DFT results

## Bi2Tl3Rb3 (No. 63)
r²SCAN+rVV10 results
theoretical bandgap: 0.00 eV

## TlBO2 (No. 76)
r²SCAN results
theoretical bandgap: 3.18 eV

## Hf2Sb3Te (No. 58)
r²SCAN results
theoretical bandgap: 0.00 eV

## MoHg8Ag16Si7O32 (No. 3)
r²SCAN results
theoretical bandgap: 0.00 eV

## Os2Ta2Tb (No. 139)
PBEsol results
remark: 4f levels left out
theoretical bandgap: 0.00 eV

## MgTe2O5 (Pbcn)
HSE06 results
theoretical bandgap: 3.37 eV

## TaCu3Te2Se2 (No. 35)
HSE06 results
theoretical bandgap: 1.83 eV

## CuCo3Dy3 (No. 63)
r²SCAN results
remark: 4f levels left out
theoretical bandgap: 0.00 eV

## SnSb4Se8 (No. 216)
DD-r²SCANH with spin-orbit coupling results
theoretical bandgap: 0.89 eV

## ordered In0.875Al0.125Sb (No. 216)
HSE06+D3 results
theoretical bandgap: 0.84 eV

## InNd2Te (No. 225)
HSE06 results
remark: 4f levels left out
theoretical bandgap: 0.00 eV

## NaSbP2O8 (No. 12)
DD-r²SCANH with spin-orbit coupling results
theoretical bandgap: 6.80 eV

## scheelite-type VScO4
HSE06 results
theoretical bandgap: 3.98 eV
measured: VScO4 (I41/amd): optical gap 3.49 eV (77 K, lowest band of the luminescence excitation spectrum)

## AuNa3Se2 (No. 167)
r²SCAN+rVV10 results
theoretical bandgap: 2.39 eV

## Nb4W3 (R-3m)
r²SCAN results
theoretical bandgap: 0.00 eV

## InCdAgS3 (No. 9), NSP calculation
r²SCAN results
theoretical bandgap: 0.77 eV